Simulation summary

rock salt SrTe in #225 was studied in r2SCAN+rVV10, where its shear modulus μ equals 23 GPa and its Young's modulus of elasticity equals 58 GPa. Li2Zr3Ta2C4N2 in #166 was studied in r²SCAN, where its E_f equals -1.05 eV atom⁻¹. LiCa4B3N6 in #229 was studied in r²SCAN, where its atomic volume equals 12.7 A^3/atom. In the lab, it shows a volume of 12.86 Å³/atom (diffraction). Within band alignment (HSE06, as a correction to r2SCAN), the (10-11) facet of Sr3V2O8 in #166 (remark: about 1.9 eV less on a face of like energy; the crystal distorts in a learned potential) is found to have a HSE06 conduction band offset relative to GaN of 2.49 eV. Within r2SCAN+rVV10, the (110) facet of Rb4CrSe4 in #137 is found to have an ionization energy of 3.43 eV. SbO(AsO4) in #19 was studied in HSE, where its theoretical E_gap equals 3.97 eV. Within r²SCAN, the (11-3) facet of ZrTi8O6 in #10 is found to have an electron work function of 3.36 eV. TlSr16Hf7O32 in #10 was studied in r²SCAN, where its atomic volume equals 15.3 A^3/atom. Ho6Ni13Ga3 in #164 was studied in r²SCAN (remark: 4f moments left out), where its net spin moment equals 0.00 μB/atom. MgBeAlF7 in #198 was studied in HSE, where its atomic volume equals 13.7 A^3/atom. Within r²SCAN, KPd4Pt4Si8 in #75 is found to have a bulk modulus K of 124 GPa. Within r²SCAN, CaSmAlSiO6 in R3 is found to have a ρ of 5.80 g/cc and an energy above the convex hull of competing phases of 81 meV/atom. The (010) facet of high-temperature monoclinic BiPO4 was studied in r2SCAN+rVV10, where its γ_surf equals 0.57 J/m2. Within r²SCAN, HfPt6Sn in P4/mmm is found to have an E_f of -0.77 eV atom⁻¹. Within r²SCAN, Sr4Nd4Ga3AlO16 in #1 (remark: or more) is found to have a largest principal effective mass of holes of 50 mₑ. The (010) facet of GeSi11C12 in #6 (against: water) was studied in band alignment (HSE06, as a correction to r2SCAN+rVV10), where its height of the HSE06 conduction band edge above the water reduction level at pH 7 equals 0.86 eV, its VBM offset below the O₂/H₂O redox level at pH 7 (HSE06) equals 0.97 eV and its lower of the HER and OER driving forces at pH 7 for the most stable facet (HSE06) equals 0.86 eV. Within r²SCAN, AlF3 in #227 is found to have an atomic volume of 13.9 A^3/atom. In the lab, AlF3 (R-3c) shows a volume of 10.92 Å³/atom (diffraction). SrHf(BO3)2 in #148 was studied in an estimate of Eu²⁺'s light (r2SCAN+U ΔSCF and a learned potential's force constants, scaled to measurement), where its Eu²⁺ 5d-4f PL energy (est.) equals 2.99 eV. Sr2CaGa2S5F2 in I-4m2 was studied in r2SCAN+rVV10, where its net spin moment equals 0.00 μB/atom. Within r2SCAN+rVV10, PbO in #132 is found to have a ρ of 9.80 g/cc, an energy above the convex hull of competing phases of 116 meV/atom and a cohesive energy per atom of 4.13 eV atom⁻¹. When PbO (phase not stated) is measured, the density is 9.53 g/cm³ and the cohesive energy is 662 kJ/mol (heats of formation). ordered Bi2Te0.5Se2.5 in #10 was studied in HSE06 with spin-orbit coupling, where its E_g,dir − E_g (HSE06+SOC) equals 0.00 eV and its SOC-induced band gap narrowing (HSE06) equals 0.83 eV. La2YTaO5Se2 in #63 was studied in r²SCAN, where its shear modulus μ equals 45 GPa and its Young's modulus of elasticity equals 119 GPa. Within r²SCAN, Ti5S8 in #12 is found to have a shear modulus μ of 53 GPa and a Young's modulus of elasticity of 127 GPa. Sr2Nb2O7 in #92 was studied in r2SCAN+rVV10, where its energy above the convex hull of competing phases equals 75 meV/atom.